DFT results

| crystal | symmetry | system | theory | remark | result | measured |
|---|---|---|---|---|---|---|
| tetragonal Mo4NiC2 (molybdenum nickel carbide) | I4/mmm, tetragonal | (001) face, no spin | r2SCAN | - | surface energy γ 1.66 J/m^2 | - |
| triclinic Tl4Hf3O12 (thallium hafnium oxide) | P-1, triclinic | - | PBEsol | - | formation energy -2.00 eV atom⁻¹ | - |
| cubic Na3Al2V3O12 (sodium aluminum vanadium oxide) | Ia-3d, cubic | - | r2SCAN+U | - | cell volume per atom 11.1 Å^3/atom | - |
| orthorhombic Ru2Ge3 (ruthenium germanide) | Pbcn, orthorhombic | - | r2SCAN | - | cell volume per atom 15.2 Å^3/atom | volume = 14.68 Å³/atom (diffraction) |
| cubic intermetallic La4Rh7Ga6 | Im-3m, cubic | - | r2SCAN | - | total magnetic moment per atom 0.00 Bohr magnetons per atom | - |
| NiPt7 | Fm-3m | (111) surface | r2SCAN | on the NiPt3 side of (111), O next to Ni and Pt, H to Pt | r2SCAN dissociative adsorption energy of H2O (adjacent fragments) -0.19 eV | - |
| GeI2 | Fddd | - | r2SCAN+rVV10 | - | shear modulus G 12 GPa; E 29 GPa | - |
| monoclinic CuAl3O6 (copper aluminum oxide) | Cm, monoclinic | (20-1) face | r2SCAN+U | - | surface energy γ 1.18 J/m^2 | - |
| monoclinic ordered BaZr0.5Ti0.5S3 | Pc, monoclinic | - | r2SCAN+rVV10 | - | cell volume per atom 23.5 Å^3/atom | - |
| tetragonal Hf2NbSi2 (hafnium niobium silicide) | P4/mbm, tetragonal | (111) face | r2SCAN | - | surface energy γ 2.38 J/m^2 | - |
| (310)-oriented cubic intermetallic VW surface | Pm-3m, cubic | - | PBEsol | - | work function 4.02 eV | - |
| La4Pt6O19 | I23 | (310) surface | r2SCAN | - | surface energy γ 1.54 J/m^2 | - |
| EuAg23MgRh7F48 | P1 | - | HSE06 | - | calculated band-gap energy 0.00 eV | - |
| (001)-oriented tetragonal intermetallic Nb3Re2Sn2 surface | I4/mmm, tetragonal | - | r2SCAN | - | surface energy γ 0.41 J/m^2 | - |
| W2Au2C | R-3m | - | r2SCAN | - | density 17.92 g/cm3; decomposition energy (negative if stable) 189 meV per atom; cohesive energy per atom 5.96 eV atom⁻¹; D(EF) 0.37 per eV per atom | - |
| trigonal F1 H1 Mg7 O7 | P-3m1, trigonal | - | r2SCAN+rVV10, averaged at 300 K | - | avg. mh* 3.23 m₀ | - |
| (110)-oriented monoclinic Mg3 O16 Ru1 S4 surface | C2/m, monoclinic | - | r2SCAN | - | surface energy γ 0.94 J/m^2 | - |
| tetragonal ditantalum pentoxide | P4/nmm, tetragonal | - | HSE06 | - | formation energy -2.88 eV atom⁻¹ | Ta2O5 (phase not stated): formation enthalpy = -489 kcal/mol (298 K) |
| tetragonal europium(II) titanate | - | - | HSE06 | - | calculated band-gap energy 0.52 eV | - |
| orthorhombic Li3 Sb1 Se4 | Pna21, orthorhombic | - | HSE06 | - | calculated smallest direct band-gap energy Eg,dir 2.34 eV; calculated band gap in the presence of spin-orbit coupling 2.21 eV | - |
| orthorhombic B1 C1 Nb1 | Cmcm, orthorhombic | - | r2SCAN | - | cell volume per atom 9.5 Å^3/atom | - |
| Ni4GeO6 | P-3m1 | - | r2SCAN+U | the magnetic order is undecided | largest local moment 1.71 μ_B; Js 0.22 T; energy change from FM to the most stable non-FM ordering -74 meV per magnetic atom | - |
| hexagonal Ca3AlP3 (calcium aluminum phosphide) | P63/m, hexagonal | - | r2SCAN | - | formation energy -1.19 eV atom⁻¹ | - |
| trigonal Ag14 Ga7 In6 Ir1 O28 | P-3, trigonal | - | r2SCANh | - | cell volume per atom 13.1 Å^3/atom | - |
| orthorhombic Ir3GaAs2 (iridium gallium arsenide) | Pnma, orthorhombic | - | r2SCAN | - | bulk modulus 184 GPa | - |
| Zr5TlB8Bi | P3m1 | - | r2SCAN+rVV10 | - | total magnetic moment per atom 0.00 Bohr magnetons per atom | - |
| monoclinic Gd2CrO6 (gadolinium chromium oxide) | C2/c, monoclinic | - | r2SCAN | the magnetic order is undecided | total magnetic moment per atom 0.00 Bohr magnetons per atom | - |
| (102)-oriented tetragonal Al1 B1 Cd1 S4 surface | I-4, tetragonal | - | r2SCAN+rVV10 | - | surface energy γ 0.68 J/m^2 | - |
| OsTeS | P213 | - | r2SCAN | - | cell volume per atom 18.5 Å^3/atom | - |
| NaBaSnSbO6 | F-43m | - | HSE06 | - | calculated band-gap energy 1.86 eV | - |
| monoclinic PdAlF5 (palladium aluminum fluoride) | C2/c, monoclinic | (10-1) face | r2SCAN | - | surface energy γ 0.69 J/m^2 | - |
| monoclinic ordered Ge0.5Si0.5O2 | C2/c, monoclinic | compare: mixture | LDA | - | calculated LDA band gap 4.29 eV | - |